Simulation summary

We ran HSE06+D3(BJ) on BiLaO2I2 (#99) and found that its volume is 23.9 Å³ per atom.
When ordered AlP0.75As0.25 (#25) is calculated with r2SCAN, the volume is 21.1 Å³ per atom.
We ran LDA on AlNaRbCsH6 (#216) ((001) biaxial strain, ε = -1%) and found that its volume is 13.6 Å³ per atom.
We ran r2SCAN on Ti3Ge4Si2 (#21) and found that its volume is 15.2 Å³ per atom.
We ran PBEsol on InRu2Nb (#225) and found that its volume is 15.7 Å³ per atom.
We ran vdW-DF3-opt1 on ScCaBa2Sb2 (#115) and found that its volume is 33.6 Å³ per atom.
When SiP (Cmc21) at ambient pressure is measured, the volume is 20.64 Å³/atom (293 K, diffraction). We ran r2SCAN+D3(BJ) on SiP (#160) (under 2 GPa pressure) and found that its volume is 19.2 Å³ per atom.
When Ga2LaBaO6 (#225) is calculated with SevenNet-l3i5 (machine-learned potential), the volume is 12.6 Å³ per atom.
We ran PET-OMat-S (machine-learned potential) on Ga2CoRu (#123) and found that its volume is 13.1 Å³ per atom.
When LiCsGeF6 (#149) is calculated with r2SCAN+rVV10, the volume is 16.3 Å³ per atom.
Experiment gives Cu2BaO2 (I41/amd) a volume of 16.48 Å³/atom (diffraction). We ran MACE-MPA-0 (machine-learned potential) on Cu2BaO2 (#141) and found that its volume is 16.9 Å³ per atom.
We ran r2SCAN on InTi4SiC2 (#187) and found that its volume is 13.9 Å³ per atom.
As measured, unstrained CdS (P63mc) has a volume of 25.12 Å³/atom (diffraction). We ran r2SCAN on wurtzite CdS (-1% [0001] uniaxial strain) and found that its volume is 25.3 Å³ per atom.
We ran rigid-ion Morse (force field) on TiSiO4 (#119) and found that its volume is 10.2 Å³ per atom.
When Ni6HfGe (#187) is calculated with SCAN+rVV10, the volume is 11.6 Å³ per atom.
When CoCeSi3 (#42) is calculated with SevenNet-l3i5 (machine-learned potential), the volume is 16.1 Å³ per atom.